In the lab, Si0.5Ge0.5 (alloy, amorphous) shows an optical gap of 1.43 eV (film, hydrogenated a-Si,Ge:H, about 50 at.% Ge, magnetron sputtered, Tauc plot).
Q: What does LAK give for SiGe (P3m1)?
A: The calculated electronic band gap is 0.98 eV.

Task: estimate the PET-OMat-S (machine-learned potential) result for MgAl3 (#69).
Answer: atomic volume 17.8 A^3/atom

As measured, CuO (monoclinic tenorite, C2/c) has a highest zone-centre phonon of 633.5 cm⁻¹ (powder, in situ Raman).
Task: estimate the vdW-DF3-opt2 result for CuO (copper(II) oxide) (#131) (remark: without LO-TO splitting).
Answer: highest optical phonon frequency at Γ 528 cm^-1

Q: What does Tersoff (force field) give for ordered Ge0.6Si0.4 (#166) (under biaxial strain of +4.5% in the (0001) plane)?
A: The strain energy is 49.26 meV atom⁻¹ and the average of the two in-plane principal stresses (tension taken as positive) is 7.562 GPa.

Experimentally, unstrained InN (P63mc) has a band gap of 0.7 eV (photoluminescence).
Task: estimate the HSE06 result for InN (indium(III) nitride) (+3.6% shear deformation between [1-100] and [11-20]).
Answer: calculated electronic band gap 0.61 eV

Q: What does PBEsol give for Ta2V3Ni (#166)?
A: The K0 is 219 GPa.

Task: estimate the PBEsol result for fergusonite LuNbO4 (C2/c) (+2% biaxial strain in the (001) plane, other dimensions held) (remark: without LO-TO splitting).
Answer: highest optical phonon frequency at Γ 781 cm^-1

Q: What does BEEF-vdW give for BaCu3O4 (#65)?
A: The mean density of states in a window of roughly ±0.2 eV centred on EF is 0.278 states/eV per atom, the spin polarization ratio near the Fermi energy is 12.90 % and the largest local spin magnetic moment μ_spin is 0.332 μ_B.